Simulation summary

crystal & symmetry & system & theory & remark & result & measured \\
\hline
ZrPt2S3Se3 & P3m1 & - & HSE06+D3(BJ) & - & cell volume per atom 19.8 Å^3/atom & - \\
CsCaH2F & P4/mmm & - & hybrid DFT (HSE06) & - & average electron effective mass 0.43 m₀ & - \\
LiPtIn2 & Fm-3m & - & r2SCAN+rVV10 & - & formation energy from the elements -0.59 eV/atom & - \\
Pb3Zn2S2Te3 & Cm & - & DFT (PBEsol) & - & cell volume per atom 29.6 Å^3/atom & - \\
orthorhombic ordered Nb$_{0.5}$Ta$_{1.5}$Si & Fmm2, no. 42 & - & hybrid DFT (HSE06) & - & cell volume per atom 16.0 Å^3/atom & - \\
Zn3AlO4 & I-42m & - & DFT (PBEsol) & - & bulk resistivity at room temperature 27.5 μΩ·cm & - \\
rhombohedral Sn$_{5}$S$_{2}$Se$_{2}$Te & R3m, no. 160 & under biaxial strain of +2.4% in the (10$\bar{1}$0) plane, other dimensions fixed & DFT (r2SCAN) & doubtful: the cells may differ in a second way, such as a distortion that only some of them made, so their differences needn't come from the stated change & calculated bandgap energy 0.29 eV & - \\
tetragonal SrCa$_{2}$LaRu & P4/mmm, no. 123 & - & DFT (r2SCAN) & - & ρλ product along [001] 23.94 10⁻¹⁶ Ω m² & - \\
Mg4SnSSe4 & R3m & - & DFT (PBEsol) & - & hole effective mass m$_{h}$* harmonically averaged over directions 0.638 m₀ & - \\
B1 ZrN & - & ε$_{biax}$ = -2.4% in the (111) plane & DFT (r2SCAN) & doubtful & strain energy E$_{s}$ 19.51 meV per atom & - \\
rhombohedral ordered Sb$_{0.5}$As$_{0.5}$Bi$_{3}$ & R3m, no. 160 & - & DFT (PBEsol) & - & cell volume per atom 32.6 Å^3/atom & - \\
monoclinic KCuH$_{2}$ & C2/m, no. 12 & - & hybrid DFT (HSE06) & - & calculated E$_{g}$^dir 2.601 eV & - \\
orthorhombic Ga$_{4}$PAsSb$_{2}$ & Pmm2, no. 25 & - & DFT (PBEsol) & - & transverse sound velocity v$_{t}$ of the polycrystalline aggregate 2.653 km/s; elastic-constant Debye temperature T$_{D}$ 300.9 K & - \\
Li2Ge & Cmcm & - & DFT (PBEsol) & - & formation energy from the elements -0.33 eV/atom & - \\
monoclinic KAgZn$_{3}$O$_{4}$ & Cm, no. 8 & under biaxial strain of +2.4% in the (010) plane, other dimensions fixed & MACE-MPA-0 (machine-learned potential) & - & strain energy E$_{s}$ 8.397 meV per atom; average in-plane normal stress (+ tensile, − compressive) 3.677 GPa & - \\
trigonal MgHg$_{2}$ZnTe$_{4}$ & P3m1, no. 156 & under +1.12% shear between [11$\bar{2}$0] and [0001] & DFT (PBEsol) & - & lowest optical phonon frequency at Γ (imaginary shown as negative) 18.50 cm⁻¹ & - \\
orthorhombic RbIO$_{3}$ & Pmn2$_{1}$, no. 31 & - & hybrid DFT (HSE06) & - & calculated E$_{g}$^dir 3.352 eV; median of the energy distribution of optical transitions 7.980 eV & RbIO3 (R3m): band gap 4.0 eV (powder) \\
hexagonal Sc$_{2}$N & P6$_{3}$mc, no. 186 & - & rMS-RPBEl & - & density of states N(E) averaged over approximately E$_{F}$ ± 0.2 eV 0.703 states/eV per atom & - \\
triclinic Ca$_{2}$Ga$_{4}$Se$_{5}$S$_{3}$ & P1, no. 1 & - & DFT (PBEsol) & - & speed of sound (longitudinal, polycrystalline) 4.023 km/s; transverse sound velocity v$_{t}$ of the polycrystalline aggregate 2.308 km/s; elastic-constant Debye temperature T$_{D}$ 267.1 K & - \\
cubic NiPdGaAl & F$\bar{4}$3m, no. 216 & - & SevenNet-l3i5 (machine-learned potential) & - & G$_{Hill}$ 9.85 GPa; VRH Young's modulus 28.88 GPa; C$_{11}$ 141.9 GPa; C$_{12}$ 141.0 GPa; C$_{44}$ 30.67 GPa; isotropic Poisson ratio (VRH) 0.466 & - \\
tetragonal MnZn$_{2}$CoSe$_{4}$ & P$\bar{4}$2m, no. 111 & +1.5% [001] uniaxial strain, lateral dimensions fixed & MACE-MPA-0 (machine-learned potential) & doubtful: it relaxed to a cell whose proportions differ from the given one's by over 8% & strain energy E$_{s}$ 0.570 meV per atom; uniaxial stress σ (positive in tension) 0.528 GPa & - \\
tetragonal NaMg$_{2}$AlS$_{4}$ & I$\bar{4}$2m, no. 121 & - & r2SCAN+D4 & - & static dielectric constant 6.3 & - \\
NaErPoTe & R-3m & - & hybrid DFT (HSE06) & not the ground state & net magnetization 0.75 Bohr magnetons per atom & - \\
monoclinic Lu$_{3}$ScHf$_{2}$C$_{4}$ & C2, no. 5 & - & DFT (r2SCAN) & - & volumetric mass density 9.878 g/cm^3; mean nearest-neighbour distance 2.326 Å; cell parameter a 5.875 Å; b lattice parameter 10.16 Å; lattice parameter c 5.875 Å; conventional unit cell angle β 110.9 ° & - \\
trigonal Ba$_{2}$SeH$_{2}$ & P$\bar{3}$m1, no. 164 & - & mBEEF & - & cell volume per atom 28.1 Å^3/atom & - \\
Lu2AsPO8 & I-4m2 & - & DFT (r2SCAN) & - & B$_{0}$ 157 GPa & - \\
orthorhombic AlBP$_{2}$ & Pmn2$_{1}$, no. 31 & +0.8% uniaxial deformation along [001] & DFT (PBEsol) & - & strain energy E$_{s}$ 0.627 meV per atom; uniaxial stress σ (positive in tension) 1.643 GPa & - \\
tetragonal ZrNbZn$_{6}$ & P4/mmm, no. 123 & - & PET-OMat-S (machine-learned potential) & - & formation energy from the elements -0.21 eV/atom & - \\
monoclinic ordered GeS$_{1.5}$Se$_{0.5}$ & Pm, no. 6 & - & r2SCAN+rVV10 & - & cell volume per atom 20.6 Å^3/atom & - \\
NaAgCdGeSe4 & I-4 & +0.5% uniaxial strain along [100] & evGW@r2SCAN & - & calculated bandgap energy 2.21 eV & - \\
Li2O & P42/mnm & +1% biaxial strain in the (001) plane & WC & - & cell volume per atom 9.6 Å^3/atom & unstrained Li2O (Fm-3m): volume 8.22 Å³/atom (diffraction) \\
GaN & - & ε$_{biax}$ = -1% in the (10$\bar{1}$0) plane & PET-OMat-S (machine-learned potential) & - & cell volume per atom 11.6 Å^3/atom & unstrained GaN (P63mc): volume 11.52 Å³/atom (diffraction) \\